Computed values

Formula	Symmetry	System	experiment	Theory	Remark	Result
ordered Hf₀.₅Ti₀.₅Ge	Amm2	-	-	DFT (PBEsol)	-	a-axis lattice constant 7.462 Å; b 3.799 Å; unit cell dimension c 4.773 Å; ρ 9.122 g/cm³; ⟨d_NN⟩ 2.635 Å
CuPt-ordered GaAs₀.₅Sb₀.₅	R3m	-	-	PET-OMat-S (machine-learned potential)	-	formation energy from the elements -0.21 eV/atom
Ge3Hf3N8	R-3m	-	-	PET-OMAD-S+D3(BJ) (machine-learned potential)	-	elastic tensor component C44 102.8 GPa; Poisson's ratio ν_H in the Hill approximation 0.263; longitudinal sound velocity v_l (polycrystalline) 6.581 km s⁻¹; transverse sound velocity v_t of the polycrystalline aggregate 3.733 km s⁻¹; Debye temperature derived from elastic moduli 549.0 K
HfNbN₂	P-6m2	biaxial ε_∥ = +1.5%, (0001) plane	-	DFT (PBEsol)	-	electronic DOS in a window of about ±0.2 eV centered on the Fermi energy 0.403 states/eV per atom; average v_F 4.325 10⁵ m/s
TiMoS₂Se₂	P3m1	-	-	LAK	doubtful: it includes the strain energy of another functional's geometry	formation energy from the elements -0.95 eV/atom
La2CoAlO6	P4/mmm	+2% biaxial strain in the (100) plane	-	DFT (PBE)	doubtful: the k-mesh, or the interpolation on it, may be too coarse	magnetization M 0.02 μB per atom
Ga6P2AsSb3	Pm	-0.8% biaxial strain in the (001) plane	-	DFT (PBEsol)	-	longest P–neighbour distance in the first coordination sphere 2.442 Å; lattice strain perpendicular to the (001) planes 0.389 %
EuBi₃	P4/mmm	-	-	DFT (PBEsol)	-	electronic DOS in a window of about ±0.4 eV centered on the Fermi energy 1.121 states/eV per atom; maximum atom-resolved spin moment 6.799 Bohr magnetons
barium (Ba)	Im-3m	-	a = 5.015 Å (bcc)	DFT (PBE)	doubtful	⟨d_NN⟩ 4.352 Å; a-axis lattice constant 5.025 Å; average of the 8 shortest interatomic distances from the Ba site 4.352 Å
stannous fluoride (SnF₂)	P4₁2₁2	-	-	PET-OMat-S (machine-learned potential)	without LO-TO splitting	maximum zone-center phonon frequency (no LO-TO splitting) 406 cm^-1
rutile tin dioxide	-	-	-	DFT (r2SCAN)	-	frequency of the lowest Γ-point optical mode (negative values denote imaginary frequencies) 119.3 cm^-1
ordered CdSe₀.₅Te₀.₅	R-3m	-	-	DFT (r2SCAN)	-	a-axis lattice constant 4.153 Å; unit cell dimension c 20.54 Å; ρ 7.004 g/cm³; ⟨d_NN⟩ 2.915 Å; smallest first-neighbour distance of selenium 2.882 Å; longest Se–neighbour distance in the first coordination sphere 2.882 Å
phosphorus triiodide (PI₃)	R-3	-	-	HSE06@PBE	-	calculated energy gap 2.62 eV
wurtzite InP	P63mc	-	InP (P63mc): band gap 1.42 eV (nanostructure, 300 K, photoluminescence)	GW (G₀W₀@PBE)	-	calculated energy gap 1.14 eV
Fe₃Cu₃Sn₂	P-6m2	-	-	DFT (PBE)	-	ρ 8.644 g/cm³; ⟨d_NN⟩ 2.581 Å; a-axis lattice constant 5.465 Å; unit cell dimension c 4.423 Å; average of the 12 shortest interatomic distances from the Fe site 2.715 Å
ordered NiGe₀.₂₅Si₀.₇₅	Pm	external pressure of 16 GPa	-	DFT (PBE)	-	a-axis lattice constant 5.096 Å; b 3.333 Å; unit cell dimension c 5.452 Å; ρ 7.023 g/cm³; ⟨d_NN⟩ 2.258 Å
SnCdSTe	R3m	-	-	PET-OMat-S (machine-learned potential)	without LO-TO splitting	maximum zone-center phonon frequency (no LO-TO splitting) 180 cm^-1
SmS	Fm-3m	-1% uniaxial strain along [110]	-	DFT (PBEsol)	-	electronic DOS in a window of about ±0.2 eV centered on the Fermi energy 4.009 states/eV per atom; average v_F 0.533 10⁵ m/s; spin polarization P close to the Fermi level 95.59 %; maximum atom-resolved spin moment 5.462 Bohr magnetons; E(ε) − E(0) 0.719 meV per atom; uniaxial stress (+ tensile, − compressive) -0.936 GPa
PtSe	P4₂/mmc	-	-	MACE-MPA-0 (machine-learned potential)	without LO-TO splitting	maximum zone-center phonon frequency (no LO-TO splitting) 238 cm^-1
Cu₅ZnP₂BiAs	Amm2	-	-	DFT (PBEsol)	-	atomic volume 15.7 Å³ per atom
rutile cobalt(II) fluoride	-	biaxial ε_∥ = -1.5%, (001) plane	-	PET-OMat-S (machine-learned potential)	-	E(ε) − E(0) 2.355 meV per atom; average in-plane stress (σ_xx + σ_yy)/2 (tensile > 0) -2.105 GPa
Mg₂AgCd	Fm-3m	-	-	revPBE+D3(BJ)	-	atomic volume 18.2 Å³ per atom
ReAg	Pm-3m	-	-	DFT (r2SCAN)	-	electronic DOS in a window of about ±0.2 eV centered on the Fermi energy 0.905 states/eV per atom; average v_F 5.100 10⁵ m/s
MgNiPCl	I-4m2	-	-	DFT (PBE)	-	atomic volume 17.9 Å³ per atom